Computed values

mBEEF gives HfCuIn in P6₃mc a volume of 18.2 Å³ per atom.
GGA-PBEsol predicts that CaPt₂P₄ in I4/mmm has a volume of 18.6 Å³ per atom.
GGA-PBEsol gives LiAuF2 in R-3m a volume of 11.8 Å³ per atom.
DFT-LDA predicts that In₃Te₄ in R-3m has a volume of 29.5 Å³ per atom.
BEEF-vdW gives NbRh in P4/mmm (+1.6% biaxial strain in the (100) plane) a volume of 16.3 Å³ per atom. Experimentally, unstrained NbRh (P4/mmm) has a volume of 15.38 Å³/atom (diffraction).
SevenNet-0 (machine-learned potential) predicts that TiP-type zirconium monoarsenide in P6₃/mmc (relaxed from P63/mmc) has a volume of 20.7 Å³ per atom. Experimentally, ZrAs (P63/mmc) has a volume of 20.16 Å³/atom (diffraction).
GGA-PBEsol gives Hg₃Zn₂SeTe₄ in R3m a volume of 30.7 Å³ per atom.
vdW-DF3-opt2 gives BeZn₂S₃ in Imm2 a volume of 17.6 Å³ per atom.